DFT results

[PET-MAD-S 1.6 (machine-learned potential)] tetragonal CHfN₂Ti₂ (space group I4mm): c44 = 137.5 GPa
[PET-OMAD-S (machine-learned potential)] tetragonal iridium oxide (space group P4₂/mnm): c44 = 113.7 GPa, ν_VRH = 0.343
[PBEsol] rhombohedral AlInO₃ (space group R-3c): c44 = 93.04 GPa, ν_VRH = 0.328, longitudinal wave velocity of the polycrystalline aggregate = 6.867 km s⁻¹, polycrystalline shear wave velocity = 3.474 km s⁻¹, Debye temperature from elastic wave velocities = 539.0 K
[PET-OMat-S (machine-learned potential)] tetragonal ordered CuCoAs₀.₅Sb₀.₅ (space group P4mm): c44 = 22.31 GPa
[GFN1-xTB (tight binding)] wurtzite gallium phosphide: c44 = 32.10 GPa, ν_VRH = 0.262, calculated Vickers hardness (empirical relation) = 5.904 GPa, longitudinal wave velocity of the polycrystalline aggregate = 5.717 km s⁻¹, polycrystalline shear wave velocity = 3.247 km s⁻¹, Debye temperature from elastic wave velocities = 380.4 K [measured: GaP (F-43m): Poisson's ratio 0.31 (single crystal), Knoop hardness 9.45 GPa (25 g load, varies by ±1550 MPa with indenter orientation), longitudinal speed of sound 6.32 km/s (298 K), transverse speed of sound 3.75 km/s; GaP (zincblende, F-43m): Debye temperature 445 K]
[SevenNet-l3i5 (machine-learned potential)] tetragonal Ag₂NaPS₄ (space group I-42m): c44 = 14.79 GPa
[SevenNet-l3i5 (machine-learned potential)] tetragonal ordered Hf₀.₅Zr₀.₅N (space group P4/mmm): c44 = 93.74 GPa, ν_VRH = 0.295, longitudinal wave velocity of the polycrystalline aggregate = 6.343 km s⁻¹, polycrystalline shear wave velocity = 3.420 km s⁻¹, Debye temperature from elastic wave velocities = 497.0 K
[LDA] fcc palladium: c44 = 82.24 GPa, ν_VRH = 0.383, longitudinal wave velocity of the polycrystalline aggregate = 4.942 km s⁻¹, polycrystalline shear wave velocity = 2.154 km s⁻¹, Debye temperature from elastic wave velocities = 299.2 K [measured: C44 71.2 GPa (single crystal), Poisson's ratio 0.39 (polycrystal, 295 K), longitudinal speed of sound 4.57 km/s (ultrasonic), transverse speed of sound 1900 m/s (fcc), Debye temperature 274 K (low-temperature value)]
[vdW-DF-C09] cubic ordered Mg₀.₅Cd₀.₅Ag (space group Fm-3m): c44 = 63.79 GPa, ν_VRH = 0.347
[PET-MAD-S 1.6 (machine-learned potential)] trigonal ordered Mg₀.₅Zn₀.₅Se₀.₇₅Te₀.₂₅ (space group P3m1): c44 = 15.81 GPa, ν_VRH = 0.316, longitudinal wave velocity of the polycrystalline aggregate = 4.168 km s⁻¹, polycrystalline shear wave velocity = 2.163 km s⁻¹, Debye temperature from elastic wave velocities = 243.1 K
[SevenNet-0 (machine-learned potential)] tetragonal HfNbO₈Zr₂ (space group P-4m2): c44 = 2.01 GPa
[PBEsol] tetragonal GePbSeTe (space group P4/mmm): c44 = 19.04 GPa, ν_VRH = 0.236, longitudinal wave velocity of the polycrystalline aggregate = 3.637 km s⁻¹, polycrystalline shear wave velocity = 2.138 km s⁻¹, Debye temperature from elastic wave velocities = 230.1 K
[PET-OMat-S (machine-learned potential)] tetragonal ordered Mg₀.₂Hg₀.₈Se (space group I-4m2): c44 = 21.91 GPa, ν_VRH = 0.340, longitudinal wave velocity of the polycrystalline aggregate = 3.016 km s⁻¹, polycrystalline shear wave velocity = 1.486 km s⁻¹, Debye temperature from elastic wave velocities = 159.9 K
[PET-OMat-S (machine-learned potential)] rhombohedral CNSc₂ (space group R-3m): c44 = 105.3 GPa, ν_VRH = 0.307, longitudinal wave velocity of the polycrystalline aggregate = 8.468 km s⁻¹, polycrystalline shear wave velocity = 4.471 km s⁻¹, Debye temperature from elastic wave velocities = 646.4 K
[PET-MAD-S 1.6+D3(BJ) (machine-learned potential)] hexagonal SeTeW (space group P-6m2): c44 = 9.49 GPa
[PET-OMat-S (machine-learned potential)] trigonal FeNiPt₂ (space group P3m1): c44 = 42.52 GPa, ν_VRH = 0.351, longitudinal wave velocity of the polycrystalline aggregate = 4.429 km s⁻¹, polycrystalline shear wave velocity = 2.120 km s⁻¹, Debye temperature from elastic wave velocities = 296.1 K
[SevenNet-0 (machine-learned potential)] rhombohedral ordered In₀.₆Ga₀.₄Sb₀.₄As₀.₆ (space group R3m): c44 = 15.97 GPa
[PBEsol] AuZnAl (space group F-43m): c44 = 22.69 GPa, ν_VRH = 0.424, longitudinal wave velocity of the polycrystalline aggregate = 3.807 km s⁻¹, polycrystalline shear wave velocity = 1.385 km s⁻¹, Debye temperature from elastic wave velocities = 179.0 K
[MACE-MPA-0 (machine-learned potential)] trigonal Ge₃SSe₂ (space group P-3m1): c44 = 53.01 GPa
[PET-OMat-S (machine-learned potential)] NbTiAl10 (space group P312): c44 = 79.25 GPa
[MEAM (force field)] rhombohedral Fe₅Mn₂ (space group R-3m): c44 = 33.28 GPa, ν_VRH = 0.382, longitudinal wave velocity of the polycrystalline aggregate = 5.284 km s⁻¹, polycrystalline shear wave velocity = 2.308 km s⁻¹, Debye temperature from elastic wave velocities = 339.2 K
[PET-OMat-S (machine-learned potential)] hexagonal ordered Sn₁.₅Ge₀.₅C (space group P6₃mc): c44 = 36.50 GPa
[PBE] trigonal CNbTa (space group P-3m1) (remark: doubtful): c44 = 91.71 GPa, ν_VRH = 0.317, longitudinal wave velocity of the polycrystalline aggregate = 5.763 km s⁻¹, polycrystalline shear wave velocity = 2.986 km s⁻¹, Debye temperature from elastic wave velocities = 412.1 K
[PBE] cubic AlCoZn (space group F-43m): c44 = 23.33 GPa, ν_VRH = 0.387, longitudinal wave velocity of the polycrystalline aggregate = 5.189 km s⁻¹, polycrystalline shear wave velocity = 2.226 km s⁻¹, Debye temperature from elastic wave velocities = 304.7 K